When LuScC<sub>3</sub>N<sub>6</sub> (R3) is calculated with LAK, the median ħω of optical transitions is 6.938 eV.

We ran HSE on Sc<sub>2</sub>AgCu<sub>2</sub> (I4/mmm) and found that its ΔH<sub>f</sub> is -0.3 eV/atom.

When C14 TiCr<sub>2</sub> (-3% biaxial strain in the (0001) plane) is calculated with r²SCAN, the V/N is 13 Å^3/atom. In experiments on unstrained TiCr2 (P63/mmc), the volume is 14.05 Å³/atom (diffraction).

When CdMn3Se2Te2 (R3m) (at 2 GPa) is calculated with HSE (remark: not the ground state; doubtful), the theoretical band gap is 1.0 eV.

When Pt<sub>5</sub>AgSe (P4/mmm) is calculated with r²SCAN, the ΔH<sub>f</sub> is 0.0 eV/atom.

We ran r²SCAN+D3(BJ)-ATM on Cs3AsS4 (I-43m) and found that its ΔH<sub>f</sub> is -1.1 eV/atom.

When calcium titanate-type magnesium aluminium oxide is calculated with evGW0@r²SCAN, the theoretical band gap is 8.6 eV.

We ran HSE on wurtzite-derived Mg<sub>2</sub>PN<sub>3</sub> and found that its theoretical minimum vertical band gap is 5.845 eV and its median ħω of optical transitions is 11.02 eV.

We ran rVV10 on SnClI (Pnma) (remark: doubtful) and found that its directionally averaged hole effective mass (harmonic mean) is 0.624 m0.

We ran GGA-PBEsol on Ni3Zn (I4/mmm) and found that its K<sub>0</sub> is 200 GPa.

When D022 VPd<sub>3</sub> (I4/mmm) is calculated with r²SCAN (remark: not the ground state), the magnetic moment is 0.3 Bohr magnetons per atom.

We ran GGA-PBEsol on VSi2 (I4/mmm) (on the lattice of VGe2) and found that its Debye temperature from elastic constants is 653.6 K. In the lab, unstrained VSi2 (P6222) shows a Debye temperature of 660 K (calorimetric, low-temperature specific heat).

We ran LDA on AgAuIn2S4 (P2221) and found that its theoretical band gap is 0.0 eV.

We ran HSE12s on MgHfPtZn (P-42m) (remark: doubtful: it includes the strain energy of another functional's geometry) and found that its energy per atom referenced to the F-43m atomic arrangement is 26.38 meV/atom.

When Pd<sub>3</sub>Al<sub>5</sub> (Pmmm) is calculated with GGA-PBEsol, the V/N is 14 Å^3/atom.

When NiVO4 (P2/c) (at 1.5 GPa) is calculated with GGA-PBEsol, the V/N is 9 Å^3/atom.

We ran HSE06+D3 on C16H8N2 (P-1) (at 3 GPa) and found that its electron effective mass m* is 1.51 m0.

We ran GGA-PBEsol on HgZnSeTe (Pmm2) and found that its K<sub>0</sub> is 51 GPa.

When MnFe<sub>2</sub>PdPt<sub>2</sub> (P4mm) is calculated with HSE (remark: not the ground state; doubtful: the cell isn't fully relaxed), the magnetic moment is 2.0 Bohr magnetons per atom.

When Fr<sub>5</sub>BrClI<sub>3</sub> (P-1) (P1 order with 42% unlike pairs) is calculated with r²SCAN, the calculated density is 4.740 g/cm^3, the average nearest-neighbor distance ⟨d<sub>NN</sub>⟩ is 3.746 angstrom, the lattice constant a is 9.378 angstrom, the unit cell dimension b is 10.87 angstrom and the unit-cell parameter c is 12.13 angstrom.

When DyPtPb (F-43m) is calculated with GGA-PBEsol (remark: not the ground state), the ΔH<sub>f</sub> is -0.8 eV/atom.

We ran HSE06+D3(BJ) on VNbO<sub>5</sub> (P4/nmm) (-0.75% uniaxial strain along [100]) and found that its theoretical band gap is 2.8 eV.

When LaYO<sub>2</sub>Te (I4mm) (-0.8% biaxial strain in the (001) plane) is calculated with GGA-PBEsol, the electron effective mass m* is 5.02 m0.

When COTe (R3m) is calculated with DSH, the theoretical minimum vertical band gap is 5.768 eV.

When LuInH<sub>4</sub>F<sub>2</sub> (I4/mmm) is calculated with SevenNet-l3i5 (machine-learned potential), the lowest optical phonon frequency at Γ (imaginary shown as negative) is -116.0 cm^-1.

We ran mTASK on carbon bisulfide (CS<sub>2</sub>) (Cmce) (remark: doubtful) and found that its directionally averaged hole effective mass (harmonic mean) is 2.284 m0.

We ran evGW@r²SCAN on Mg<sub>2</sub>InSbN<sub>4</sub> (Pmn2<sub>1</sub>) and found that its theoretical band gap is 2.4 eV.

We ran r²SCAN+rVV10 on C<sub>18</sub>H<sub>10</sub>Cl<sub>2</sub>N<sub>2</sub>O<sub>4</sub> (P2<sub>1</sub>/c) (at 6 GPa) and found that its theoretical band gap is 0.0 eV.

We ran r²SCAN on MnSTe (F-43m) and found that its modulus of rigidity (Hill average) is 35.57 GPa, its polycrystalline Young's modulus (Hill) is 90.69 GPa, its elastic tensor component C<sub>11</sub> is 103.3 GPa, its elastic tensor component C<sub>12</sub> is 49.03 GPa, its elastic tensor component C<sub>44</sub> is 42.64 GPa and its ν (Hill average) is 0.275.

When KRuBi<sub>2</sub>O<sub>6</sub> (R3) (-1.2% biaxial strain in the (0001) plane) is calculated with GGA-PBEsol, the magnetic moment is 0.1 Bohr magnetons per atom.

We ran GFN1-xTB (tight binding) on Pt<sub>7</sub>Pb (Fm-3m) and found that its lowest optical phonon frequency at Γ (imaginary shown as negative) is 59.97 cm^-1.

When SrPdFeAs<sub>2</sub> (F222) is calculated with LDA, the average DOS within approximately ±0.4 eV of the Fermi level is 0.620 states/eV per atom and the largest local magnetic moment (spin contribution) is 2.084 μ_B.